Computed values

| compound | symmetry | functional | RPA bulk modulus [GPa] | measured |
|---|---|---|---|---|
| chalcopyrite CuAlS2 | I-42d | the RPA on the bulk modulus (on r²SCAN's orbitals) | 81.1 | bulk modulus 99 GPa (300 K, X-ray diffraction under pressure) |
| Zr3CuO | Cmcm | the RPA on the bulk modulus (on r²SCAN's orbitals) | 153.7 | - |
| AgCd2AlSe4 | I-42m | the RPA on the bulk modulus (on r²SCAN's orbitals) | 57.5 | - |
| Y4SbTe3 | I4/mmm | the RPA on the bulk modulus (on r²SCAN's orbitals) | 66.7 | - |
| Zn2SnSiP4 | I-4 | the RPA on the bulk modulus (on r²SCAN's orbitals) | 84.4 | - |
| YZrGa | I4/mmm | the RPA on the bulk modulus (on r²SCAN's orbitals) | 80.6 | - |
| Sc2OsAu | Fm-3m | the RPA on the bulk modulus (on r²SCAN's orbitals) | 149.6 | - |
| CuAgAu2 | P4/mmm | the RPA on the bulk modulus (on r²SCAN's orbitals) | 147 | - |
| AgZn2AlSe4 | I-42m | the RPA on the bulk modulus (on r²SCAN's orbitals) | 64 | - |
| Cr | Pm-3n | the RPA on the bulk modulus (on r²SCAN's orbitals) | 235 | Cr (Im-3m): bulk modulus 160.2 GPa |
| Ra5Bi2O2 | P4/mmm | the RPA on the bulk modulus (on r²SCAN's orbitals) | 36.8 | - |
| HfTe4 | P4/mcc | the RPA on the bulk modulus (on r²SCAN's orbitals) | 35 | - |
| Hf4CN3 | R-3m | the RPA on the bulk modulus (on r²SCAN's orbitals) | 280 | - |
| NbNi12Sb3 | P4/mmm | the RPA on the bulk modulus (on r²SCAN's orbitals) | 181 | - |
| LaCu2GaGe | P4/nmm | the RPA on the bulk modulus (on r²SCAN's orbitals) | 102 | - |
| SrZrNi2As2 | P63/mmc | the RPA on the bulk modulus (on r²SCAN's orbitals) | 99.3 | - |
| SrTi2Nb2O6 | P4/mmm | the RPA on the bulk modulus (on r²SCAN's orbitals) | 189 | - |
| RaHfO3 | Pm-3m | the RPA on the bulk modulus (on r²SCAN's orbitals) | 172.1 | - |
| Y4BiTe3 | I4/mmm | the RPA on the bulk modulus (on r²SCAN's orbitals) | 66.6 | - |
| LaPd2In | P6_3/mmc | the RPA on the bulk modulus (on r²SCAN's orbitals) | 91.2 | - |
| MgTiN2 | R-3m | the RPA on the bulk modulus (on r²SCAN's orbitals) | 208 | - |
| Sc3TaN4 | P6_3/mmc | the RPA on the bulk modulus (on r²SCAN's orbitals) | 250 | - |
| InAlSb2 | P-4m2 | the RPA on the bulk modulus (on r²SCAN's orbitals) | 52.3 | - |
| ZnSO4 | F-43m | the RPA on the bulk modulus (on r²SCAN's orbitals) | 76.1 | - |